Computed values

At the PET-OMAD-S (machine-learned potential) level, GaInAsSb in R3m, rhombohedral shows an atomic volume of 28 Å³ per atom.
According to PET-OMat-S (machine-learned potential), CoNiCu$_2$ in P3m1, trigonal (-2.4% equibiaxial strain in (0001)) has an atomic volume of 11 Å³ per atom.
At the revTPSS level, GaN in P$\bar{6}$m2, hexagonal shows an atomic volume of 10 Å³ per atom. Experimentally, GaN (P63mc) has a volume of 11.52 Å³/atom (diffraction).
According to AM05, B$_2$NSb in R3m, rhombohedral has an atomic volume of 12 Å³ per atom.
At the PBEsol level, ZnCdSi$_2$O$_6$ in Cm, monoclinic (+0.75% equibiaxial strain in (010)) shows an atomic volume of 10 Å³ per atom.
According to PET-OMat-S+D3(BJ) (machine-learned potential), HfSnSe4 in P3m1 (at 1.5 GPa) has an atomic volume of 24 Å³ per atom.
According to PET-MAD-S 1.6 (machine-learned potential), shandite-type Ni$_3$Sn$_2$S$_2$ in R$\bar{3}$m, rhombohedral (+2% equibiaxial strain in (11$\bar{2}$0)) has an atomic volume of 17 Å³ per atom. Experiment gives unstrained Ni3Sn2S2 (R-3m) a volume of 16.25 Å³/atom (diffraction).
At the MACE-MPA-0 (machine-learned potential) level, α-Ga$_4$GeO$_8$ in C2/m, monoclinic (-2% equibiaxial strain in (010)) shows an atomic volume of 11 Å³ per atom. Measurements on unstrained Ga4GeO8 (C2/m) find a volume of 10.84 Å³/atom (diffraction).
At the PBEsol level, ordered Sn$_{0.125}$Si$_{0.375}$Ge$_{0.5}$ in P3m1, trigonal shows an atomic volume of 23 Å³ per atom.
At the PBE level, SnBi$_2$S$_2$Te$_2$ in I$\bar{4}$m2, tetragonal shows an atomic volume of 30 Å³ per atom.
At the rVV10 level, MnCl$_2$ in C2/m, monoclinic shows an atomic volume of 23 Å³ per atom.
According to r2SCAN, Ba2ZrHfO6 in P4/mmm has an atomic volume of 15 Å³ per atom.
According to rigid-ion Morse (force field), Sr$_2$ZrTiO$_6$ in Amm2, orthorhombic (remark: doubtful) has an atomic volume of 13 Å³ per atom.
At the PBE+U level, inverse trirutile Mn$_2$TeO$_6$ in P4$_2$/mnm, tetragonal shows an atomic volume of 11 Å³ per atom.
At the PBEsol level, Ga5Al3As2Sb6 in Pm (+0.8% uniaxial strain along [010]) shows an atomic volume of 27 Å³ per atom.
At the PBE level, spinel CuTi$_2$S$_4$ (-1% equibiaxial strain in (001)) shows an atomic volume of 18 Å³ per atom. In experiments on unstrained CuTi2S4 (Fd-3m), the volume is 17.89 Å³/atom (293 K, diffraction).
According to PET-OMat-S (machine-learned potential), IrCo$_3$Si$_4$ in Pm, monoclinic has an atomic volume of 12 Å³ per atom.
According to r2SCAN, Sr$_2$CaMoO$_6$ in Fm$\bar{3}$m, cubic (pressurized to 4.5 GPa) has an atomic volume of 14 Å³ per atom. Experiment gives Sr2CaMoO6 (P21/c) at ambient pressure a volume of 13.79 Å³/atom (diffraction).
According to r2SCAN, CuAu-ordered In$_{0.5}$Ga$_{0.5}$Sb has an atomic volume of 32 Å³ per atom.
At the PET-OMat-S (machine-learned potential) level, Zn$_4$InGaO$_7$ in P6$_3$/mmc, hexagonal (+1.2% equibiaxial strain in (0001)) shows an atomic volume of 12 Å³ per atom.
According to PBEsol, Mg$_3$GaAs in Pm$\bar{3}$m, cubic has an atomic volume of 25 Å³ per atom.
According to PBEsol, InGaAlP3 in P3m1 has an atomic volume of 22 Å³ per atom.
At the PBE level, SrFeCO$_2$ in P4/mmm, tetragonal (-0.75% axial strain in the [001] direction) shows an atomic volume of 12 Å³ per atom.
According to PBEsol, MnB2 in P6/mmm (remark: not the ground state) has an atomic volume of 7 Å³ per atom. Measurements on MnB2 (P6/mmm) find a volume of 7.92 Å³/atom (diffraction).
At the PET-MAD-S 1.6 (machine-learned potential) level, SrRuN$_2$ in P4/nmm, tetragonal shows an atomic volume of 15 Å³ per atom.
At the r2SCAN level, Pt$_2$Pd$_2$GeSi in Cm, monoclinic (-2.4% axial strain in the [010] direction) shows an atomic volume of 16 Å³ per atom.
According to LDA, HgP$_4$ in P2$_1$/c, monoclinic has an atomic volume of 20 Å³ per atom.
At the PBE level, AuLi$_3$ in Fm$\bar{3}$m, cubic shows an atomic volume of 16 Å³ per atom. Experimentally, AuLi3 (Fm-3m) has a volume of 15.64 Å³/atom (diffraction).
At the PBE level, PtSi$_2$C$_2$Sn in Imm2, orthorhombic shows an atomic volume of 14 Å³ per atom.
According to MACE-MPA-0+D3(BJ) (machine-learned potential), Y2InN3 in C2/m has an atomic volume of 14 Å³ per atom.
At the PBE level, Cs$_6$OI$_4$ in R$\bar{3}$c, rhombohedral shows an atomic volume of 53 Å³ per atom.
According to PBE, trigonal Mg$_3$As$_2$ has an atomic volume of 22 Å³ per atom. Measurements on Mg3As2 (Pn-3m) find a volume of 22.70 Å³/atom (diffraction).